hafnium(IV) selenide (HfSe2), 2D sheet, +2% in-plane biaxial strain
functional: DFT-PBE
electron affinity (EA): 4.81 eV

Pb5Se3Te2 [C2/m], -2.4% equibiaxial strain in (0001)
functional: rev-vdW-DF2
calculated minimum direct band gap: 0.444 eV

hexagonal boron nitride, -2.4% equibiaxial strain in (0001)
functional: vdW-DF-cx
remark: doubtful
reciprocal of the direction-averaged inverse hole effective mass: 0.867 m_e

Si4GeSn3 [Cm], +2% axial strain along [100] at fixed cross-section
functional: DFT-r2SCAN
near-Fermi-level density of states (DOS, window half-width ≈ 0.2 eV): 0.017 states/eV per atom
strain energy: 4.001 meV atom⁻¹
uniaxial stress (+ tensile, − compressive): 2.553 GPa

Ti3PtAl4 [Pm]
functional: DFT-PBE
near-Fermi-level density of states (DOS, window half-width ≈ 0.2 eV): 0.707 states/eV per atom

Mo2SSe3 [Pmn21], -1.6% biaxial strain in the (001) plane
functional: optB88-vdW
reciprocal of the direction-averaged inverse hole effective mass: 0.991 m_e

Pt3PdGeSi3 [Pm]
functional: DFT-PBEsol
near-Fermi-level density of states (DOS, window half-width ≈ 0.2 eV): 0.242 states/eV per atom

Ga5P4As [I-4m2]
functional: AM05
E_form: -0.38 eV atom⁻¹

elemental magnesium (Mg) [Fm-3m]
functional: DFT-r2SCAN
near-Fermi-level density of states (DOS, window half-width ≈ 0.2 eV): 0.432 states/eV per atom
⟨v_F⟩: 11.77 10⁵ m/s
Hill shear modulus: 16.12 GPa
aggregate Young's modulus Y (VRH): 42.55 GPa
elastic stiffness coefficient c11: 47.87 GPa
elastic stiffness coefficient c12: 35.19 GPa
experimental value: Mg (P63/mmc): shear modulus = 16.7 GPa (polycrystal, 99.9+% purity), Young's modulus = 45 GPa (soft)

Hf2ZrTiSi4 [Pm]
functional: DFT-PBEsol
E_form: -0.90 eV atom⁻¹

GeSi3 [Pmc21]
functional: PET-MAD-S 1.6 (machine-learned potential)
remark: without LO-TO splitting
highest-frequency Γ mode without LO–TO splitting: 488 1/cm
experimental value: Si0.75Ge0.25 (diamond-type random alloy, Fd-3m): highest zone-centre phonon = 502 cm⁻¹ (film, 300 K, Raman scattering)

Sc5Al3N8 [C2/m]
functional: DFT-r2SCAN
mean atomic volume: 10.3 A^3/atom